First-principles data

Rb2Al2BiAsH2 (Pm), -2.4% uniaxial strain along [010] by HSE06 -> cell volume per atom 25.8 Å3/atom
α-cristobalite GeO2 (P41212), +2.4% shear deformation between [100] and [001] by r2SCAN -> directional harmonic mean hole mass ⟨1/m_h*⟩⁻¹ 2.642 mₑ, strain energy 1.201 meV atom⁻¹, shear component of the stress tensor 1.102 GPa
ordered Zr0.5Ti0.5Co (Fm-3m) by PBEsol -> net magnetization 0.27 μB per atom
C22H17N (C2) by r2SCAN+D3(BJ) -> calculated electronic band gap 2.97 eV
GeNTa3 (Cmcm) by PBEsol -> calculated electronic band gap 0.00 eV
S8Se2Sn4V (P3m1) by rev-vdW-DF2 -> electronic density of states near the Fermi level (within about 0.4 eV) 0.228 states/eV per atom, electron spin polarization in an energy window around E_F 66.44 %, largest local spin magnetic moment μ_spin 1.230 μB
B6MgTi2 (P6/mmm) by PBEsol -> K_0 224 GPa
Cs3CuGe4 (Pmmn) by r2SCAN (remark: doubtful) -> directional harmonic mean hole mass ⟨1/m_h*⟩⁻¹ 0.439 mₑ
Fe2Pd3PtRh2 (Pmmm) by r2SCAN -> mass per unit volume 12.18 g/cc, avg. NN distance r_NN 2.703 Å, unit cell dimension a 3.855 Å, b-axis length 3.878 Å, c-axis lattice parameter 7.589 Å, mean Rh-site bond distance (CN = 12) 2.717 Å
CaF2-type NiSi2, biaxial ε_∥ = +1.5%, (001) plane by SevenNet-l3i5 (machine-learned potential) -> lowest Γ-point phonon frequency excluding acoustic modes (imaginary reported as negative) 256.9 cm⁻¹
stannite Cu2HgGeS4 (I-42m), -3% biaxial strain in the (110) plane by PBEsol -> cell volume per atom 18.8 Å3/atom; vs experiment: unstrained Cu2HgGeS4 (I-42m): volume = 19.84 Å³/atom (diffraction)
ordered Ti5Se0.5S3.5 (P1), using the Pt10SeS7 cell parameters by HSE06 -> electronic density of states near the Fermi level (within about 0.4 eV) 0.571 states/eV per atom
Al2Au2CoMnTi2 (P-4m2) by PET-OMat-S (machine-learned potential) -> K_0 139 GPa
Se4TaZr (C2/m) by r2SCAN+rVV10 -> unit cell dimension a 13.96 Å, b-axis length 3.622 Å, c-axis lattice parameter 6.308 Å, mass per unit volume 6.843 g/cc, avg. NN distance r_NN 2.618 Å, conventional unit cell angle β 116.5 degrees
A15 Nb3Rh by HSE06 (remark: doubtful: it includes the strain energy of another functional's geometry) -> E_f -0.41 eV atom⁻¹
GeMn2Pd3 (P-3m1), at 6 gigapascals by MS-PBEl -> net magnetization 1.47 μB per atom
UTcC2 (Pnma) by r2SCAN -> calculated electronic band gap 0.00 eV
W2Co3Ag3 (Amm2), at 2.5 GPa by EAM (force field) -> cell volume per atom 14.4 Å3/atom
CoPTe (P213) by PET-OMAD-S (machine-learned potential) (remark: without LO-TO splitting) -> ω_max(Γ) 358 cm⁻¹
GeInMg2Sr (I4mm), at 1.5 gigapascals by MS-B86bl -> electronic density of states near the Fermi level (within about 0.2 eV) 0.263 states/eV per atom
BiHInRb (R3m) by r2SCAN -> E_f -0.33 eV atom⁻¹
Cd3Zn2S5 (I-4m2) by LAK -> E_f -1.00 eV atom⁻¹
Ga2AlAs2P (Imm2) by PBEsol -> E_f -0.39 eV atom⁻¹
Al2CMo2 (P63/mmc) by AM05 -> electronic density of states near the Fermi level (within about 0.2 eV) 0.396 states/eV per atom